Calculations on BiSeBr (space group P6₃mc, No. 186) with HSE06+D3 yield a calculated Eg of 1.95 eV. In the lab, BiSeBr (Pnma) shows a band gap of 1.5 eV (experimental value quoted from Springer Materials).
Calculations on PbZrO₃ (space group Amm2, No. 38) with HSE06 yield a calculated Eg of 3.71 eV.
Calculations on the (112̄0) surface plane of ordered ZnS₀.₇₅Te₀.₂₅ (space group R3m, No. 160) (5.9 Å slab) with r²SCAN yield a calculated Eg of 2.44 eV.
Calculations on the (101̄0) surface plane of MgCd₃Zn₂S₆ (space group P31m, No. 157) (6.0 Å slab) with r²SCAN yield a calculated Eg of 2.90 eV.
Calculations on FeRhCu₂ (space group I4̄m2, No. 119) with OFR2 yield a calculated Eg of 0.00 eV.
Calculations on the (112̄0) surface plane of Ti₂NbMoC₄ (space group R3̄m, No. 166) (6.1 Å slab) with LDA yield a calculated Eg of 0.00 eV.
Calculations on the (100) surface of Mg2ZnS2Se (space group Cmc21) (6.0 Å film) with HISS yield a calculated Eg of 4.21 eV.
With HSE12, we obtain for the (010) surface plane of CaPtSi (space group Pnma, No. 62) (6.5 Å slab) a calculated Eg of 0.00 eV.
With HISS+SOC, we obtain for Mg₂CdHgSe₄ (space group Cm, No. 8) a calculated Eg of 2.12 eV.
With r²SCAN+D3(BJ)-ATM, we obtain for the (112̄0) surface plane of Zr₃C (space group R3̄m, No. 166) (9.7 Å slab) a calculated Eg of 0.00 eV.
With HSE06, we obtain for the (110) surface plane of NaCuC₂ (space group P4/mmm, No. 123) (13.1 Å slab) a calculated Eg of 2.43 eV.
Calculations on TiWGe₂Si₂ (space group F222, No. 22) with HSE06 yield a calculated Eg of 0.00 eV.
With PBEsol, we obtain for In₄Al₂P₃As₃ (space group R3, No. 146) a calculated Eg of 0.56 eV.
With HSE06, we obtain for the (110) surface plane of HfTa₄Nb₅ (space group P4/mmm, No. 123) (9.3 Å slab) a calculated Eg of 0.00 eV.
Calculations on the (110) surface plane of Mg₃Pd₂In (space group P4/mmm, No. 123) (6.6 Å slab) with HSE06 yield a calculated Eg of 0.00 eV.
Calculations on a (110) film of PtAu₃ (thickness ≈ 8 Å, indexed as {100} in the underlying cubic cell, Cu substituted for the outermost Au) with r²SCAN yield a calculated Eg of 0.00 eV.
Calculations on the (101̄0) surface plane of Rh₂NiIn₃ (space group P3̄m1, No. 164) (3.9 Å slab) with HSE06 yield a calculated Eg of 0.00 eV.
Calculations on a sheet of MgMn₂Cl₆ (space group C2/m, No. 12) (thickness 1 layer) with HISS (remark: not the ground state) yield a calculated Eg of 5.82 eV.
Calculations on CaLa₂Pt₂ (space group P4/mbm, No. 127) with MS-B86bl yield a calculated Eg of 0.00 eV.
Calculations on the (001) surface plane of CaNi₄Sb₂ (space group P4₂/mnm, No. 136) (9.8 Å slab) with HSE06 yield a calculated Eg of 0.00 eV.
With TASK, we obtain for the (112̄0) surface plane of SrCaNi₃ (space group P3m1, No. 156) (8.0 Å slab) a calculated Eg of 0.00 eV.
With r²SCAN, we obtain for Nb₈CuNi₃Al₁₂ (space group R3̄m, No. 166) a calculated Eg of 0.00 eV.
Calculations on the (100) surface of VTaC2 (space group C2/m) (12.9 Å film) with HSE06 yield a calculated Eg of 0.00 eV.
Calculations on SiTe₂ (space group C2/c, No. 15) with B3PW91 yield a calculated Eg of 1.25 eV.
With HSE06, we obtain for TiTa₂Ru₄Al (space group R3̄m, No. 166) a calculated Eg of 0.00 eV.
Calculations on Pb₃Hg₃SeTe₂S₃ (space group Cm, No. 8) with LDA yield a calculated Eg of 0.57 eV.
Calculations on Ta₂VCr (space group P4/mmm, No. 123) with r²SCAN yield a calculated Eg of 0.00 eV.
With BEEF-vdW, we obtain for the (101) surface plane of Ti₂VIr₃ (space group P4/mmm, No. 123) (11.0 Å slab) a calculated Eg of 0.00 eV.
With HISS, we obtain for the (101̄0) surface plane of HfNiAuAl (space group P3̄m1, No. 164) (7.3 Å slab) a calculated Eg of 0.00 eV.
Calculations on Mn₂SbVO₆ (space group P2₁/c, No. 14) with HSE06 (remark: not the ground state) yield a calculated Eg of 2.81 eV.
With vdW-DF-cx, we obtain for LaIrPtSi₂ (space group P4/nmm, No. 129) a calculated Eg of 0.00 eV.
Calculations on TiBr₂ (space group Cm, No. 8) with rev-vdW-DF2 (remark: doubtful: it relaxed to a cell whose proportions differ from the given one's by over 8%) yield a calculated Eg of 0.62 eV.